Computed values

HSE06+D3 run on monoclinic C₄H₄FN₃O in No. 14, at p = 2 GPa finished: calculated minimum direct band gap = 4.493 eV
r²SCAN+D3(BJ) run on monoclinic C₁₆H₁₀ZnN₄S₄ in No. 5, biaxially strained by +2% in the (010) plane, cell otherwise fixed finished: calculated minimum direct band gap = 3.023 eV
HSE06+D3 run on rhombohedral AsBrC in No. 160, ε_biax = -0.5% in the (0001) plane finished: calculated minimum direct band gap = 4.110 eV, hole eff. mass (directional harmonic avg.) = 1.309 m0
HSE06+D3 run on monoclinic C₆H₃I₃ in No. 15 finished: calculated minimum direct band gap = 3.688 eV, hole eff. mass (directional harmonic avg.) = 1.691 m0
HSE06+D3 run on orthorhombic Cl₃OP in No. 31, at p = 3 GPa finished: calculated minimum direct band gap = 6.447 eV, median energy of optical excitations = 12.03 eV
DFT (LDA) run on monoclinic Lu₂O₆PtZn in No. 12, same cell size and shape as La₂ZnPtO₆ finished: calculated minimum direct band gap = 1.513 eV
DFT-HSE06 run on tetragonal Hg₂MgSTe₂ in No. 119, ε_biax = -1% in the (110) plane finished: calculated minimum direct band gap = 0.976 eV, elastic strain energy = 0.866 meV atom⁻¹, mean in-plane stress (negative in compression) = -0.431 GPa
mBEEF run on tetragonal Al₂CdTe₄ in No. 111 finished: calculated minimum direct band gap = 1.956 eV
r²SCAN+D3(BJ) run on ZrTeSe4 in C2/m finished: calculated minimum direct band gap = 0.721 eV
rev-vdW-DF2 run on Cl in Cmce, +2.25% uniaxial strain along [100] finished: calculated minimum direct band gap = 2.111 eV
DFT-HSE06 run on rhombohedral Pb₄Sn₃Te₇ in No. 160, ε_biax = -1.2% in the (0001) plane finished: calculated minimum direct band gap = 0.686 eV
optB88-vdW run on triclinic C₄H₂₀B₄Cl₂N₂O₆ in No. 2, at p = 1 GPa finished: calculated minimum direct band gap = 4.057 eV
DFT-HSE06 run on tetragonal BaFMgP in No. 129 finished: calculated minimum direct band gap = 2.487 eV
DFT-HSE06 run on orthorhombic FeO₄Rb₂ in No. 63, ferromagnetic (001) sheets with alternating magnetization finished: calculated minimum direct band gap = 3.413 eV, highest spin moment of any atom = 1.557 Bohr magnetons
HSE06+D3(BJ) run on monoclinic S₄SnZr in No. 12 finished: calculated minimum direct band gap = 1.415 eV
DFT-HSE06 run on cubic PbSn₃Te₄ in No. 221 finished: calculated minimum direct band gap = 0.250 eV
DFT-PBEsol run on tetragonal FrHgLiTe₂ in No. 119 finished: calculated minimum direct band gap = 0.635 eV
DFT-HSE06 run on tetragonal GaLiS₄Zn₂ in No. 121 finished: calculated minimum direct band gap = 3.712 eV
DFT-HSE06 run on delafossite AgLuO₂ in No. 166 finished: calculated minimum direct band gap = 4.417 eV
DFT-r2SCAN run on monoclinic Ge₄Si₃ in No. 12, at p = 1 GPa finished: calculated minimum direct band gap = 1.212 eV
CAM-B3LYP run on orthorhombic AgBr₂Cl₂LiTl₂ in No. 25 finished: calculated minimum direct band gap = 6.372 eV, median energy of optical excitations = 10.37 eV
DFT (LDA) run on monoclinic NaO₈P₃ in No. 12 finished: calculated minimum direct band gap = 4.368 eV
DFT-r2SCAN run on tetragonal HfO₃Pb in No. 99 (remark: doubtful) finished: calculated minimum direct band gap = 3.084 eV [observed: HfO3Pb (perovskite, Pbam): band gap 3.4 eV (optical measurement)]
DFT-HSE06 run on monoclinic Cl₄K₂Pb in No. 12, ε_biax = -0.8% in the (001) plane finished: calculated minimum direct band gap = 4.553 eV, elastic strain energy = 0.486 meV atom⁻¹, mean in-plane stress (negative in compression) = -0.221 GPa